Calculated properties

compound, space group, experiment, theory, elastic constant C33 [GPa], elastic constant C44 [GPa], elastic constant C66 [GPa]
wurtzite cadmium monosulfide, "P6₃mc, no. 186", "C33 = 93.9 GPa (hexagonal (6mm), single crystal), C44 = 15 GPa (greenockite, 298 K), C66 = 16.05 GPa (hexagonal, single crystal)", DFT-LDA, 104, 15.8, 17.7
B1 sodium fluoride, -, C44 = 28.2 GPa (single crystal), rVV10, 113, 27.2, 27.2
ulexite (NaCaB₅O₆(OH)₆·5H₂O), -, -, HSE06+D3, 70.4, 19.5, 14.3
fluorite-type AuIn₂, -, -, r²SCAN, 91.8, 24.8, 24.8
half-Heusler GdPdBi, -, -, optB86b-vdW, 132, 36.9, 36.9
cadmium selenochromite spinel, -, -, r2SCANh, 100, 39.4, 39.4
Zr₂InC MAX phase, -, -, DFT-LDA, 244, 81.2, 102
Cr2AlC MAX phase, P63/mmc, -, HSE06+D3, 313, 123, 122
cubic RbBH4, F-43m, -, vdW-DF3-opt2, 40.0, 5.4, 5.4
EuIG garnet, -, C44 = 76.2 GPa (garnet), PBE+D3, 208, 56.0, 56.0
yttrium nickel borocarbide (YNi₂B₂C), "I4/mmm, no. 139", "C33 = 261 GPa (300 K, ultrasound), C44 = 64.4 GPa (300 K, ultrasound), C66 = 143 GPa (single crystal, 300 K, ultrasonic time of flight)", revTPSS, 286, 66.3, 144
chalcopyrite zinc tin diphosphide, -, -, BEEF-vdW, 98.6, 50.2, 49.8